orthorhombic niobium titanium oxide (NbTi₃O₈) in Pmm2, #25 was studied in r²SCAN, where its lattice constant a equals 3.858 Å, its lattice constant b equals 6.075 Å and its unit-cell parameter c equals 8.947 Å.
Measurements on Ti2N (P42/mnm) find a = 4.946, c = 3.03 Å (β, TiO2 type). anti-rutile Ti₂N was studied in PBE, where its lattice constant a equals 4.953 Å and its unit-cell parameter c equals 3.034 Å.
Experimentally, BAs (F-43m) has a = 4.776 Å (zincblende, 298 K) and a density of 5.22 g/cm³ (zincblende, 300 K). zinc-blende BAs was studied in r²SCAN, where its lattice constant a equals 4.784 Å, its calculated density equals 5.201 g/cm³, its average nearest-neighbor distance equals 2.071 Å and its minimum interatomic distance equals 2.071 Å.
Cd3Hg2S3Se2 in R3m was studied in r²SCAN, where its lattice constant a equals 4.242 Å and its unit-cell parameter c equals 51.97 Å.
O replacing N (site 1 of 2) in orthorhombic scandium gallium nitride (Sc₂GaN₃) in Immm, #71 (1 in every 15 substituted) was studied in PBEsol, where its lattice constant a equals 3.109 Å, its lattice constant b equals 4.446 Å, its unit-cell parameter c equals 9.270 Å, its mean distance between the dopant and its 6 nearest neighbours equals 2.265 Å and its relative change in mean atomic volume equals -0.016 %.
B replacing C in rhombohedral tantalum niobium carbide (TaNbC₂) in R-3m, #166 (1 in every 14 substituted) was studied in PBEsol, where its lattice constant a equals 3.149 Å, its unit-cell parameter c equals 15.43 Å, its mean distance between the dopant and its 6 nearest neighbours equals 2.246 Å and its relative change in mean atomic volume equals 0.570 %.
Sb replacing Pb (site 4 of 4) in monoclinic Pb₈S₇Se in P2/m, #10 (12.5% Sb-doped) was studied in r²SCAN, where its lattice constant a equals 7.194 Å, its lattice constant b equals 4.248 Å, its unit-cell parameter c equals 14.16 Å, its mean distance between the dopant and its 6 nearest neighbours equals 2.859 Å and its relative change in mean atomic volume equals -0.921 %.
Ag replacing Na in villiaumite (NaF) (1 in every 16 substituted) was studied in PBEsol, where its lattice constant a equals 4.656 Å, its mean distance between the dopant and its 6 nearest neighbours equals 2.412 Å and its relative change in mean atomic volume equals 1.541 %.
Ga replacing Zn (next to 1 S and 3 Te) in monoclinic Mg₂Zn₄S₃Te₃ in Cm, #8 (1 in every 12 substituted) was studied in r²SCAN, where its lattice constant a equals 7.219 Å, its lattice constant b equals 12.50 Å, its unit-cell parameter c equals 6.778 Å, its mean distance between the dopant and its 4 nearest neighbours equals 2.534 Å and its relative change in mean atomic volume equals 1.110 %.
Within PBE, orthorhombic SiGe₇ in Amm2, #38 is found to have a lattice constant a of 4.061 Å, a lattice constant b of 8.102 Å and a unit-cell parameter c of 11.43 Å.
In the lab, Cu2HfP2 (P-3m1) shows a = 3.799, c = 6.16 Å (powder). trigonal copper hafnium phosphide (Cu₂HfP₂) in P-3m1, #164 was studied in r²SCAN, where its lattice constant a equals 3.779 Å and its unit-cell parameter c equals 6.130 Å.
In experiments on AlSb (F-43m), a = 6.14 Å (zincblende, 298 K) and the density is 4.22 g/cm³ (zincblende). cubic aluminum antimonide (AlSb) in F-43m, #216 was studied in PBE, where its lattice constant a equals 6.218 Å, its calculated density equals 4.109 g/cm³, its average nearest-neighbor distance equals 2.693 Å and its mean bond length at the Sb site for 4-fold coordination equals 2.693 Å.
As measured, VP (P63/mmc) has a = 3.18, c = 6.22 Å (powder X-ray diffraction) and a density of 5 g/cm³ (specific gravity). Within PBE, NiAs-type VP is found to have a lattice constant a of 3.137 Å, a unit-cell parameter c of 6.265 Å, a calculated density of 5.094 g/cm³, an average nearest-neighbor distance of 2.395 Å and a minimum interatomic distance of 2.395 Å.
trigonal Si₃CGe₂ in P3m1, #156 was studied in PBEsol, where its lattice constant a equals 3.645 Å, its unit-cell parameter c equals 9.112 Å, its calculated density equals 3.826 g/cm³, its average nearest-neighbor distance equals 2.152 Å and its minimum interatomic distance equals 1.904 Å.
Within r²SCAN, Sn replacing Si in orthorhombic PtSi in Pnma, #62 (12.5% Sn-doped) is found to have a lattice constant a of 5.728 Å, a lattice constant b of 3.641 Å, a unit-cell parameter c of 6.020 Å, a mean distance between the dopant and its 8 nearest neighbours of 2.754 Å and a relative change in mean atomic volume of 4.096 %.
Co substituting for Ni (site 2 of 3) in Mn3PtNi8 in P4/mmm (6.25% Co) was studied in PBE, where its lattice constant a equals 3.620 Å, its unit-cell parameter c equals 10.82 Å, its mean distance between the dopant and its 12 nearest neighbours equals 2.534 Å and its relative change in mean atomic volume equals -0.046 %.
Within PBEsol, Ge replacing Ga in monoclinic InGa₂As₂Sb in Cm, #8 (biaxially strained by -1% in the ordered crystal's own (001) plane, 1 out of 10) is found to have a lattice constant a of 7.327 Å, a lattice constant b of 12.54 Å, a unit-cell parameter c of 4.149 Å, a mean distance between the dopant and its 4 nearest neighbours of 2.539 Å and a relative change in mean atomic volume of 0.427 %.
Within PBEsol, cubic Ni-Mg compound NiMg in Pm-3m, #221 is found to have a lattice constant a of 3.009 Å, a calculated density of 5.060 g/cm³, an average nearest-neighbor distance of 2.606 Å and a minimum interatomic distance of 2.606 Å.
P substituting for S (site 3 of 5) in Cd3Zn3S5Se in P3m1 (1 in 15) was studied in PBEsol, where its lattice constant a equals 3.967 Å, its unit-cell parameter c equals 19.78 Å, its mean distance between the dopant and its 4 nearest neighbours equals 2.465 Å and its relative change in mean atomic volume equals -0.082 %.
monoclinic magnesium zinc oxide (MgZnO₂) in Cm, #8 was studied in PBEsol, where its lattice constant a equals 11.77 Å, its lattice constant b equals 3.269 Å and its unit-cell parameter c equals 7.621 Å.
trigonal tantalum vanadium carbide (Ta₂VC₃) in P-3m1, #164 was studied in r²SCAN, where its lattice constant a equals 3.108 Å and its unit-cell parameter c equals 7.511 Å.
Within PBE, NbTi3Si4 in Pmmm is found to have a lattice constant a of 3.590 Å, a lattice constant b of 4.417 Å, a unit-cell parameter c of 7.581 Å, a calculated density of 4.819 g/cm³, an average nearest-neighbor distance of 2.603 Å and a mean bond length at the Nb site for 12-fold coordination of 2.798 Å.
P replacing Se in monoclinic Sb₄SeS₅ in P2₁/m, #11 (1 in every 4 substituted) was studied in PBEsol, where its lattice constant a equals 10.83 Å, its lattice constant b equals 3.841 Å, its unit-cell parameter c equals 11.47 Å, its mean distance between the dopant and its 3 nearest neighbours equals 2.594 Å and its relative change in mean atomic volume equals -0.906 %.
Within rev-vdW-DF2, As replacing Te (site 1 of 3) in trigonal Mo₂SeTe₃ in P3m1, #156 (1 in every 12 substituted) is found to have a lattice constant a of 3.477 Å, a unit-cell parameter c of 13.43 Å, a mean distance between the dopant and its 3 nearest neighbours of 2.530 Å and a relative change in mean atomic volume of -2.565 %.
In the lab, CdTe (F-43m) shows a = 6.483 Å (300 K). Within PBEsol, cubic CdTe is found to have a lattice constant a of 6.497 Å.
Si replacing In in defect stannite ZnIn₂Se₄ (10% Si-doped) was studied in PBE, where its lattice constant a equals 5.855 Å, its unit-cell parameter c equals 11.49 Å, its mean distance between the dopant and its 4 nearest neighbours equals 2.339 Å and its relative change in mean atomic volume equals -0.653 %.
A 2D form of HfZrSe₂Te₂ was studied in PBEsol, where its lattice constant a equals 3.801 Å, its lattice constant b equals 6.570 Å, its average nearest-neighbor distance equals 2.726 Å, its z_max − z_min of the atomic positions equals 3.700 Å and its mean bond length at the Se site for 3-fold coordination equals 2.669 Å.
Within PBE, rhombohedral Zn₄SeTe₃ in R3m, #160 is found to have a lattice constant a of 4.287 Å and a unit-cell parameter c of 41.92 Å.
Ta replacing Ir in tetragonal iridium oxide (IrO₂) in P4₂/mnm, #136 (1 in every 8 substituted) was studied in r²SCAN, where its lattice constant a equals 4.537 Å, its unit-cell parameter c equals 3.149 Å, its mean distance between the dopant and its 6 nearest neighbours equals 1.977 Å and its relative change in mean atomic volume equals 1.810 %.
Within PBE, cubic titanium aluminum thallium nitride (Ti₆AlTlN₂) in Fm-3m, #225 is found to have a lattice constant a of 8.341 Å.
Within r²SCAN, a 2D form of GeS is found to have a lattice constant a of 3.534 Å, a lattice constant b of 4.696 Å and a z_max − z_min of the atomic positions of 2.605 Å.
As replacing Si (4-fold site) in trigonal PbGeCSi in P3m1, #156 (doped with 12.5% arsenic and biaxially strained by -2.4% in the (0001) plane) was studied in PBEsol, where its lattice constant a equals 3.727 Å, its unit-cell parameter c equals 12.71 Å, its mean distance between the dopant and its 4 nearest neighbours equals 2.441 Å and its relative change in mean atomic volume equals 0.751 %.